First-principles data

Experimentally, MgO (Fm-3m) has a band gap of 7.8 eV. Within PBE+D3(BJ), MgO in Fm-3m is found to have a calculated minimum vertical band gap of 4.800 eV.